First-principles data

At the SevenNet-l3i5 (machine-learned potential) level, MgZn2Si2GeP6 [Cm] shows a volume of 20.8 Å³ per atom.

According to PBE0@PBE, the (11-20) surface plane of MgZnO2 [P3m1] (9.9 Å slab) has a calculated smallest direct gap of 4.508 eV. In experiments on MgZnO2 (alloy, P63mc), the band gap is 4.5 eV (film).

According to PBE, the Sn_Si defect in palladium monosilicide [P2_13] (on 1 of 16 sublattice sites) has a substitution energy of 0.30 eV.

At the r2SCAN level, HfCoNiSi2 [I-4m2] shows a density of states within about 0.4 eV of the Fermi level of 0.403 states/eV per atom, a spin polarisation near the Fermi level of 1.78 % and a largest spin moment on one atom of 0.929 μB.

According to LDA+SOC, a nanosheet of 3R-molybdenum(IV) selenide (layer count 2) (remark: doubtful) has an ionization energy of 5.23 eV.

At the r2SCAN+D3(BJ)-ATM level, W substituting for Ta in AlTaO4 [Pbcn] (1 in 8) shows a net spin moment of the cell of 1 μB and a largest spin moment on one atom of 0.423 μB.

According to r2SCAN, CoNi2Si6 [I4/mmm] has a density of states within about 0.2 eV of the Fermi level of 0.141 states/eV per atom.

According to PBEsol, the Sn_Si defect (next to 4 Al, 1 Si and 5 W) in W2AlSi3 [P4mm] (on 1 of 12 sublattice sites) (remark: doubtful: it includes the strain energy of another functional's geometry) has a substitution energy of 1.67 eV.

At the PW91 level, the (001) surface plane of arsenopyrite (iron arsenide sulfide) (10.5 Å slab) (remark: doubtful) shows a work function of 4.59 eV.

At the PBEsol level, the (110) surface plane of TaNbRu2 [P4/mmm] (8.5 Å slab) shows a surface energy of 2.65 J/m².

At the r2SCAN level, the Al_Cu⁰ defect (next to 7 Al and 5 Cu) in Cu3Al4 [C2/m] (Al-rich environment, 35 atoms per supercell) (remark: doubtful: it includes the strain energy of another functional's geometry) shows a formation energy of 0.19 eV.

According to PBE, Li2ZnSnS4 [I-4] has a lattice constant a of 5.686 Å and a lattice constant c of 10.85 Å.